DFT results

DFT-PBEsol predicts that NiNbO<sub>3</sub> (No. 167) has a net magnetization of 0.20 Bohr magnetons per atom.
Experimentally, CuAs2O4 (P42/mbc) has a net moment of 0.15 μB/atom (at 1.85 K, by SQUID magnetometry, on randomly oriented crystals). r²SCAN+D3(BJ) predicts that trippkeite copper(II) metaarsenite ((110) in-plane biaxial strain of -0.75%) has a net magnetization of 0.14 Bohr magnetons per atom.
HISS gives Mn2Ir2Co2GaSi (P-4m2) (+0.75% biaxial strain in the (001) plane) a net magnetization of 1.29 Bohr magnetons per atom.
DFT-PBEsol gives PuIn3 (P4/mmm) (+1.6% biaxial strain in the (001) plane) (remark: not the ground state) a net magnetization of 0.00 Bohr magnetons per atom.
r²SCAN-L predicts that UAu<sub>2</sub> (No. 65) ((001) in-plane biaxial strain of +1%) has a net magnetization of 0.00 Bohr magnetons per atom.
In experiments on unstrained MnB2 (AlB2 type, P6/mmm), the saturation moment per atom is 0.0833 μB (bulk magnetic measurements). DFT-PBEsol predicts that manganese diboride (No. 191) (+1.2% [0001] uniaxial strain) has a net magnetization of 0.00 Bohr magnetons per atom.
PBEsol+SOC gives CrAsSiO (No. 59) (parallel spins) a net magnetization of 0.94 Bohr magnetons per atom.
DFT (r2SCAN) predicts that V<sub>5</sub>MnCo<sub>4</sub> (No. 123) (remark: doubtful) has a net magnetization of 0.78 Bohr magnetons per atom.
MS1 predicts that cadmium iron oxide (No. 74) has a net magnetization of 0.00 Bohr magnetons per atom.
optB88-vdW gives C<sub>12</sub>H<sub>12</sub>Cl<sub>4</sub>CuN<sub>2</sub> (No. 2) a net magnetization of 0.03 Bohr magnetons per atom.
Measurements on unstrained Fe0.6Ni0.4 (alloy, Fm-3m) find a saturation moment per atom of 1.673 μB (5 K, SQUID magnetometry). hybrid DFT (HSE06) predicts that Fe<sub>3</sub>Ni<sub>2</sub> (No. 123) (-0.8% [100] uniaxial strain) has a net magnetization of 2.08 Bohr magnetons per atom.
DFT-PBEsol gives VPd3 (Pm-3m) a net magnetization of 0.31 Bohr magnetons per atom.
DFT-PBEsol gives B20 chromium monogermanide (+1.5% [111] uniaxial strain) a net magnetization of 0.38 Bohr magnetons per atom.
DFT (r2SCAN) gives HfZrIr<sub>2</sub>Co<sub>2</sub>In<sub>2</sub> (No. 115) a net magnetization of 0.26 Bohr magnetons per atom.
PBEsol+SOC predicts that CoPt<sub>2</sub>Cu<sub>3</sub> (No. 47) has a net magnetization of 0.39 Bohr magnetons per atom.
AM05 predicts that Co<sub>2</sub>Pd<sub>2</sub>Cu (No. 107) has a net magnetization of 0.75 Bohr magnetons per atom.
MS0 gives CrCu<sub>3</sub> (No. 59) a net magnetization of 0.00 Bohr magnetons per atom.
DFT (r2SCAN) gives TiTa4Fe5 (P4/mmm) (-1.2% biaxial strain in the (001) plane) a net magnetization of 0.38 Bohr magnetons per atom.
DFT-PBEsol predicts that MnHg3Se4 (P-43m) (+0.5% biaxial strain in the (111) plane) has a net magnetization of 0.62 Bohr magnetons per atom.
BEEF-vdW gives HfTiVSe6 (Cm) a net magnetization of 0.14 Bohr magnetons per atom.
DFT-PBEsol gives CrFe<sub>3</sub>PtNi (No. 6) (remark: doubtful) a net magnetization of 0.88 Bohr magnetons per atom.
mBEEF gives Ta<sub>6</sub>MoCo<sub>5</sub> (No. 71) (remark: not the ground state) a net magnetization of 0.73 Bohr magnetons per atom.
DFT (r2SCAN) predicts that Rb<sub>2</sub>LiCrI<sub>6</sub> (No. 164) (biaxially strained by -2.25% in the (0001) plane, cell otherwise fixed) has a net magnetization of 0.30 Bohr magnetons per atom.
PBEsol+SOC predicts that Ti<sub>2</sub>TaV<sub>3</sub>C<sub>4</sub> (No. 164) has a net magnetization of 0.19 Bohr magnetons per atom.